Calculated properties

crystal, space group, case, theory, remark, result, experiment
α-KHF2, -, -, PBE+D3, without LO-TO splitting, maximum zone-center phonon frequency (no LO-TO splitting) 1455 1/cm, highest zone-centre phonon = 1450 cm⁻¹ (infrared absorption between 90 and 293 K)
zinc-blende CuF, -, -, optB88-vdW, -, net magnetic moment μ 0.00 μ_B/atom, -
brunogeierite (Fe2GeO4), -, -, r²SCAN+U, -, m_spin(Fe) 3.48 μB, "ordered moment = 4.05 μB (for Fe, the largest amplitude of a modulated moment, at 1.8 K, by neutron diffraction, on a powder)"
cubic MnGa4, #229, -, vdW-DF3-opt2, -, lattice parameter a 5.568 Å, "a = 5.596 Å (cubic PtHg4 type, 300 K, powder X-ray diffraction)"
delafossite LaCuO2, #166, -, HSE06+D3, -, calculated Eg^dir 3.97 eV, -
EuMg2Sb2, P-3m1, -, PBE+D3, -, lattice parameter a 4.656 Å; c lattice constant 7.505 Å, "a = 4.695, c = 7.724 Å (X-ray diffraction)"
Ta4AlC3, P63/mmc, -, optB88-vdW, -, C33 410 GPa; C44 136 GPa; C66 158 GPa, -
tetragonal CsAuI3 perovskite, I4/mmm, -, DFT-HSE06, -, E_f -0.81 eV atom⁻¹, -
C40 CrSi2, P6222, -, r²SCAN0, -, calculated Eg^dir 2.60 eV, smallest direct gap = 0.67 eV (optical absorption)
orthorhombic CrB, -, -, revPBE, -, E_f -0.51 eV atom⁻¹, "formation enthalpy = -78.9 kJ/mol (orthorhombic, 298 K)"
A15 Nb3Pb, Pm-3n, -, r²SCAN+D4, -, volume per atom 19.1 Å³/atom, volume = 18.96 Å³/atom (diffraction)
YAg, Pm-3m, -, r²SCAN+D4, -, lattice parameter a 3.612 Å, "a = 3.62 Å (CsCl type, 298 K)"
Ti2CS MAX phase, -, -, DFT-PBEsol, -, speed of sound for longitudinal waves 9.02 km/s; speed of sound (shear) 5.50 km/s; Debye temperature 786 K, "longitudinal speed of sound = 8.2 km/s (hexagonal 211 MAX phase, ceramic, 300 K, ultrasonic echo-pulse), transverse speed of sound = 5248 m/s, or 5.248 km/s (polycrystal), Debye temperature = 765 K (hexagonal 211 MAX phase, ceramic, calorimetric, specific heat)"
zircon-type ErPO4, -, -, optB88-vdW, without LO-TO splitting, maximum zone-center phonon frequency (no LO-TO splitting) 1025 1/cm, "highest zone-centre phonon = 1058 cm⁻¹ (295 K, micro-Raman)"
Ca4Al6WO16, I-43m, -, PBE+D3, D3 may have made this false, bulk modulus 84 GPa, Ca4Al6WO16 (sodalite type): bulk modulus = 59 GPa
orthorhombic BaFeF4, #36, -, DFT-PBE, -, E_f -2.90 eV atom⁻¹, -
NdGaO3, Pnma, -, HSE06+D3, the highest of several in any direction, LO phonon frequency at Γ 679 1/cm, -
monoclinic BaSm2Ti4O12, #6, -, DFT (LDA), -, electronic dielectric constant 6.17, -
orthorhombic CsYZnSe3, #63, based on the r²SCAN-rVV10 crystal structure, G0W0@PBE, -, calculated Eg^dir 3.59 eV, "band gap = 2.29 eV (orthorhombic, single crystal, (001) face)"
cubic DyNiSb, #216, at the r²SCAN equilibrium geometry, CAM-B3LYP, 4f levels left out, calculated band gap Eg 2.52 eV, band gap = 0.13 eV (quoted experiment)
RbTiO(AsO4), Pna21, -, PBE+D3, -, electronic dielectric constant 3.87, -
dolomite CaMg(CO3)2, #148, -, DFT-HSE06, -, lattice parameter a 4.809 Å; c lattice constant 16.091 Å, "a = 4.806, c = 16.006 Å (dolomite)"
C15 LaRu2, -, -, DFT-PBEsol, -, E_f -0.06 eV atom⁻¹, -
zinc-blende ZnTe, -, -, r²SCANh, -, lattice parameter a 6.116 Å, "a = 6.082 Å (zincblende, 298 K)"